With SCAN, we obtain for Ge6Hf4Ni7 (space group Im-3m, cubic) (biaxial ε∥ = +4.5%, (001) plane) a calculated band gap Eg of 0.00 eV.
With RPBE, we obtain for AlLi (space group Fd-3m, cubic) (fixed LiGa cell) a calculated band gap Eg of 0.00 eV. Measurements on unstrained AlLi (NaTl type, Fd-3m) find a band gap of 0 eV (metallic, no gap).
Calculations on Mg2HgZnTe4 (space group R3m) with LDA yield a calculated band gap Eg of 0.80 eV.
Calculations on cubic perovskite PbSnO3 (space group Pm-3m) with HSE06@PBE yield a calculated band gap Eg of 3.09 eV. In experiments on PbSnO3 (Fd-3m), the band gap is 2.8 eV (powder, UV-vis diffuse reflectance).
Calculations on Fe15Co (space group Pm-3m) (+2% uniaxial strain along [001], other dimensions held) with PBEsol yield a calculated band gap Eg of 0.00 eV.
With HSE06@PBE, we obtain for Se (space group P3121, trigonal) a calculated band gap Eg of 1.02 eV. Measurements on it find a band gap of 1.8 eV (grey (trigonal)).
Calculations on V2O5 (space group C2/c) (on the lattice of Nb2O5) with PBE yield a calculated band gap Eg of 2.21 eV. When unstrained V2O5 (Pmmn) is measured, the band gap is 2.3 eV.
Calculations on Hf2LaNaO6 (space group P4/mmm, tetragonal) (pressurized to 9 GPa) with SCAN yield a calculated band gap Eg of 4.16 eV.
With TASK, we obtain for Cd2SSe (space group P3m1, trigonal) a calculated band gap Eg of 2.12 eV.
With GW (G₀W₀@PBE), we obtain for half-Heusler ScPtSb (space group F-43m) a calculated band gap Eg of 0.72 eV.
Calculations on LiPt7 (space group Fm-3m, cubic) (+1.6% [110] uniaxial strain) with r²SCAN yield a calculated band gap Eg of 0.00 eV.
With GW (G₀W₀@PBE), we obtain for HfSSe3Sn (space group P3m1, trigonal) (+3% biaxial strain in (0001), no Poisson relaxation) a calculated band gap Eg of 1.17 eV.
With PBEsol, we obtain for CaPdF4 (space group I4/mcm) a calculated band gap Eg of 1.00 eV.
Calculations on pyrochlore Lu2O7Zr2 (space group Fd-3m, cubic) with r2SCAN+D3(BJ) yield a calculated band gap Eg of 2.80 eV.
With PBEsol, we obtain for InAgBr2 (space group R3m) (at 3 GPa) a calculated band gap Eg of 0.50 eV.
Calculations on In4Ni (space group I4/mmm, tetragonal) with r2SCAN+rVV10 yield a calculated band gap Eg of 0.00 eV.